YMn6Sn4Ge2 (space group P6/mmm) by DFT (PBE) -> net magnetic moment 0.98 μB per atom [experiment: saturation moment per atom = 0.9846 μB (hexagonal, Ge on 2c, single crystal, 1.8 K, DC magnetization)]
orthorhombic RuCrSb2 (space group Pmc21), ↑↑ spin arrangement by AM05 -> net magnetic moment 0.71 μB per atom
monoclinic Co3Pt2Cu (space group C2/m), (001)-plane biaxial strain: -0.75% by DFT (PBEsol) -> net magnetic moment 0.95 μB per atom
tetragonal MnRu2PtNi4 (space group P4/mmm), lattice parameters set to MnCo2PtNi4 values by DFT (PBEsol) -> net magnetic moment 0.20 μB per atom
rhombohedral Ni7Co (space group R-3m), lattice parameters set to Fe7Co values by DFT (PBEsol) -> net magnetic moment 0.72 μB per atom
rhombohedral Mg2MoInO6 (space group R3), +2% biaxial strain in (0001), no Poisson relaxation by SCAN -> net magnetic moment 0.10 μB per atom
trigonal RhPt6Ag3 (space group P3m1) by AM05 -> net magnetic moment 0.02 μB per atom
monoclinic Ti2NbTe4 (space group C2/m) by AM05 -> net magnetic moment 0.00 μB per atom